First-principles data

AlB4N5 in I-4, -3% [001] uniaxial strain | DD-r²SCANH | theoretical band gap 5.8 eV
IrPt2Si4 in C2/m | DFT-PBEsol | theoretical band gap 0.0 eV
tetragonal calcium titanium trioxide perovskite, uniaxial [110] strain of +1.5%, laterally clamped | CAM-B3LYP | theoretical band gap 6.8 eV; vs experiment: unstrained CaTiO3 (Pnma): band gap = 3.4 eV (single crystal)
Cs2KYBr6 in P4/mmm, P4/mmm-type order, 67% pairs of dissimilar atoms | DFT-HSE06 | theoretical band gap 4.8 eV
Zr3S2Se2Te2 in P-3m1, -2% (0001) biaxial strain | HSEsol | theoretical band gap 0.0 eV
MoSe2 in P42/mnm | DFT-r2SCAN | theoretical band gap 0.0 eV; vs experiment: MoSe2 (P63/mmc): band gap = 1.1 eV (n-type)
Hf2VPt in P4/mmm | DFT-HSE06 | theoretical band gap 0.0 eV
WSn2Se6 in P-6m2, on the lattice of WMo2Se6 | DFT-HSE06 | theoretical band gap 0.0 eV
BiO2 in C2/c, +1% biaxial strain in the (001) plane | evGW0@r²SCAN | theoretical band gap 2.5 eV; vs experiment: unstrained BiO2 (monoclinic, C2/c): optical gap = 2.0 eV (powder, UV-Vis diffuse reflectance)
Bi2Te3O10 in C2/c, -1.5% (001) biaxial strain | DFT-HSE06 | theoretical band gap 3.9 eV
FeSi5 in I4/mcm, -1% (001) biaxial strain | DFT-HSE06 | theoretical band gap 0.0 eV
LaFeO3 in Imma | DFT-HSE06 | theoretical band gap 3.7 eV
HfVSe4 in P2_1/m, ↑↓↑↓ spin stacking of (010) planes | r²SCAN+D3(BJ) | theoretical band gap 0.0 eV
SnGe4S3Te2 in R3m, +1.6% (0001) biaxial strain | DFT-HSE06 | theoretical band gap 0.8 eV
C6F4I2 in P21/c, at 1.5 GPa | SOGGA11 | theoretical band gap 3.3 eV
Hf2Pt3Si4 in P-3m1 | DFT-HSE06 | theoretical band gap 0.0 eV
NiNb2S4Se2 in C2/m, +1.2% shear strain between [001] and [010] | r²SCAN+rVV10 | theoretical band gap 0.0 eV
Cr3Co in Pm-3n | OFR2 | theoretical band gap 0.0 eV
Zr2Ni4GaSb in P-3m1, +1% [1-100] uniaxial strain | PBEsol+DMFT | theoretical band gap 0.0 eV
TaTi2Se6 in C2/m, -2.4% (001) biaxial strain | r²SCAN+SOC | theoretical band gap 0.0 eV
Sr2Al2Te5 in P-3m1, using the Ca2Al2Te5 cell parameters | rev-vdW-DF2 | theoretical band gap 0.3 eV
RhIn3 in Pnma | r²SCAN-L | theoretical band gap 0.0 eV
Pb3Ge2Sn in I-4m2 | DFT-r2SCAN | theoretical band gap 0.0 eV
PbBF5 in Pmn21, on the lattice of BaBF5 | HSE12 | theoretical band gap 7.4 eV